Calculated properties

At the DFT-PBE level, Nb$_3$O$_7$F (Cmmm) shows an average volume per atom of 12.3 Å³/atom.
At the PET-OMAD-S (machine-learned potential) level, GaAs shows an average volume per atom of 22.7 Å³/atom. Experimentally, it has a volume of 22.59 Å³/atom (diffraction).
At the SevenNet-0 (machine-learned potential) level, Si$_4$Ge$_3$C (P3m1) shows an average volume per atom of 18.6 Å³/atom.
According to PBE+D3(BJ), InGaS$_2$ (P3m1) has an average volume per atom of 23.7 Å³/atom.
According to DFT-PBE, BaSrCaMoO6 (F-43m) has an average volume per atom of 14.8 Å³/atom.
At the DFT-PBEsol level, SiGe (Fmmm) shows an average volume per atom of 16.8 Å³/atom.
At the MACE-MPA-0 (machine-learned potential) level, TaNb$_3$ (Fm-3m) shows an average volume per atom of 18.3 Å³/atom.
At the DFT-PBEsol level, In2YAl3N6 (Cm) shows an average volume per atom of 13.1 Å³/atom.